Calculations on SbPS3 (space group Pmn2_1) with PBEsol+D3(BJ) yield a calculated VBM–CBM gap of 0.7 eV.

Calculations on the (100) surface plane of ordered Ta0.875Nb0.125 (space group I4/mmm) (4.6 Å film) with DFT (r2SCAN) yield a calculated VBM–CBM gap of 0.0 eV.

With DFT (r2SCAN), we obtain for BaLa3S4 (space group Cmmm) a calculated VBM–CBM gap of 0.0 eV.

As measured, Mo2SeS3 (alloy, P63/mmc) has an optical gap of 1.79 eV (1 layer, photoluminescence). Calculations on a sheet of Mo2SeS3 (space group Pm) (3 layers) with GW (G₀W₀@PBEsol) yield a calculated VBM–CBM gap of 1.4 eV.

With hybrid DFT (HSE06), we obtain for a film with its surfaces parallel to the (100) planes of LaIr2Al2 (about 8 Å thick (on the ordered crystal's own axes), with Ga for the outermost Al) a calculated VBM–CBM gap of 0.0 eV.

With hybrid DFT (HSE06), we obtain for BaCa3Pd (space group P63/mmc) a calculated VBM–CBM gap of 0.0 eV.

With hybrid DFT (HSE06), we obtain for the (010) surface of WRhPt (space group Imm2) (9.7 Å film) a calculated VBM–CBM gap of 0.0 eV.

Calculations on a film with its surfaces parallel to the (110) planes of HfCu2In (about 9 Å thick) with hybrid DFT (HSE06) yield a calculated VBM–CBM gap of 0.0 eV.

With hybrid DFT (HSE06), we obtain for the (100) surface plane of ScNi2Ge2 (space group I4/mmm) (5.8 Å film) a calculated VBM–CBM gap of 0.0 eV.

With DFT (LDA), we obtain for the (100) surface of Ta4W (space group I4/m) (10.9 Å film) a calculated VBM–CBM gap of 0.0 eV.

Calculations on Ba4Ca8AlPb3 (space group Cm) with DFT-PBEsol yield a calculated VBM–CBM gap of 0.0 eV.

With hybrid DFT (HSE06), we obtain for the (110) surface plane of CoPt2Pd (space group P4/mmm) (3.8 Å film) a calculated VBM–CBM gap of 0.0 eV.

With DFT (r2SCAN), we obtain for the (100) surface plane of Au2CuIn (space group I4/mmm) (4.2 Å film) a calculated VBM–CBM gap of 0.0 eV.

With HSE06+D3(BJ), we obtain for NbNiTe5 (space group Cmcm) a calculated VBM–CBM gap of 0.0 eV.

With GW (G₀W₀@r²SCAN), we obtain for Sb2Te2Se3 (space group C2/m) (remark: doubtful) a calculated VBM–CBM gap of 0.6 eV.

With DFT (r2SCAN), we obtain for the (100) surface plane of In2Ga3As2Sb3 (space group Imm2) (8.6 Å film) a calculated VBM–CBM gap of 0.7 eV.